Simulation summary

| formula | space group | system | theory | remark | result | experimental value |
|---|---|---|---|---|---|---|
| K2NaAg3Sb2 | R-3m | - | DFT-HSE06 | - | computed energy band gap 1.50 eV | - |
| La3Zn2Sn | P4/mmm | - | SG4 | - | density of electronic states g(E) within roughly 0.2 eV on either side of the Fermi level 0.915 states/eV per atom | - |
| Ga2S3 | Imm2 | biaxially strained by -0.5% in the (001) plane | DFT-HSE06 | - | computed direct gap E_g,dir 2.781 eV | unstrained Ga2S3 (Cc): band gap 3.2 eV |
| B20 MnSi | P213 | - | MACE-MPA-0 (machine-learned potential) | - | atomic volume 11.8 Å³/atom | volume 11.84 Å³/atom (diffraction) |
| Rb3NaH4Po4 | Imm2 | - | HISS | doubtful | computed energy band gap 0.69 eV | - |
| Zr2AuC | R-3m | - | DFT-r2SCAN | - | atomic volume 17.1 Å³/atom | - |
| ordered Sn0.25Si0.375Ge0.375 | Cm | - | PET-OMat-S (machine-learned potential) | - | bulk modulus 57 GPa | - |
| TaMoPt2 | Pmmm | - | DFT-HSE06 | - | computed energy band gap 0.00 eV | - |